crystal & space group & system & functional & remark & result & measured \\
\hline
TiMo3C2N2 & P3m1 & Si substituting for C (next to 3 Mo and 3 Ti), 1 in 8 & hybrid DFT (HSE06) & - & density of states within about 0.4 eV of the Fermi level 0.220 states/eV per atom; spin polarisation near the Fermi level -7.46 %; net spin moment of the cell 4.448 μB; largest spin moment on one atom 0.557 μB & - \\
HfZr$_2$Ti$_2$N$_5$(001) & Immm & d$_{slab}$ = 15.6 Å & WC & doubtful & density of states within about 0.2 eV of the Fermi level 0.460 states/eV per atom & - \\
BaCdOS & P6$_3$mc & - & SevenNet-0 (machine-learned potential) & - & bulk modulus 52 GPa & - \\
ZrPtIn & F-43m & neutral Pt-on-In antisite, 24-atom cell & SCAN+rVV10 & - & density of states within about 0.4 eV of the Fermi level 1.090 states/eV per atom & - \\
Na$_2$BSO$_4$F$_3$ & P$\bar{1}$ & $\mathrm{Mg_{Na}}$ center (next to 3 F and 3 O), 1/8 substitution & hybrid DFT (HSE06) & - & substitution energy 3.33 eV & - \\
MoPAs & C2/m & $\mathrm{Se_{P}}$ center, 1/12 substitution & DFT (r2SCAN) & - & lattice constant a 8.823 Å; lattice constant b 3.274 Å; lattice constant c 7.633 Å; mean distance from the doped site to its 6 nearest neighbours 2.623 Å; change in volume per atom 0.930 % & - \\
Ga$_5$AlP$_2$As$_4$ & Pmm2 & $\mathrm{As_{Ga}}^{×}$ center (site 4 of 5), vs. pure elements, 24 atoms/cell & DFT-PBEsol & - & defect formation energy 2.14 eV & - \\
HfPtSi & Pnma & $\mathrm{Ga_{Si}}$ center, 1/8 substitution & hybrid DFT (HSE06) & - & substitution energy 0.74 eV & - \\
cubic BaF2 & Fm-3m & - & r2SCAN+rVV10 & - & volume 19.5 Å³/atom & volume 19.86 Å³/atom (diffraction) \\
RbSnCl$_2$I(110) & P$\bar{1}$ & d$_{slab}$ = 18.4 Å & DFT (LDA) & - & ionization energy 6.28 eV & - \\
In6Ga2P3As5 & P1 & neutral Ga vacancy (next to 1 As and 3 P), 32-atom cell & DFT (r2SCAN) & - & mean outward shift of the defect site's first shell of neighbours -0.088 Å; largest shift of a host atom 0.306 Å & - \\
SrBiBS$_4$ & P$\bar{1}$ & $\mathrm{S_{Bi}}^{×}$ center, periodic cell with 28 atoms & MS0 & - & net spin moment of the cell 0.999 μB; largest spin moment on one atom 0.282 μB & - \\